Calculations on marcasite FeS2 (Pnnm) (+3% biaxial strain in the (001) plane) with PBE (remark: doubtful) yield a low-frequency dielectric constant of 29.6. Experimentally, unstrained FeS2 (Pa-3) has a static permittivity of 24.11.

Calculations on Al3As2P (P3m1) with PBEsol yield a low-frequency dielectric constant of 11.2.

Calculations on the gallium aluminum nitride GaAlN2 (P3m1) (ε_biax = +1.5% in the (0001) plane) with PBEsol yield a low-frequency dielectric constant of 9.9.

With PBEsol, we obtain for the rubidium lanthanum sulfide RbLaS2 (R-3m) a low-frequency dielectric constant of 12.6.

Calculations on InAl5N6 (P3m1) (at 5 GPa) with PBEsol yield a low-frequency dielectric constant of 9.2.

Calculations on yttrium orthoaluminate (Pnma) with PBEsol yield a low-frequency dielectric constant of 17.1. Experiment gives it a static permittivity of 16 (298 K).

Calculations on Al4P2AsSb (Pmm2) with PBEsol (remark: doubtful) yield a low-frequency dielectric constant of 11.8.

Calculations on Sc8InGaAl2N12 (P-1) (-4.5% biaxial strain in the (001) plane, other dimensions held) with PBE (remark: doubtful) yield a low-frequency dielectric constant of 36.5.

With PBEsol, we obtain for zinc-blende aluminum antimonide a low-frequency dielectric constant of 13.3. Experiment gives it a static permittivity of 11 (300 K).

With PBEsol, we obtain for GaScGeSiO7 (P1) (ε_biax = -1% in the (001) plane) a low-frequency dielectric constant of 11.4.

With r²SCAN, we obtain for TiSiC2 (P3m1) (ε_biax = -1% in the (0001) plane) a low-frequency dielectric constant of 17.8.

With PBE, we obtain for CuSbOS (R3m) (at 2 gigapascals) a low-frequency dielectric constant of 22.4.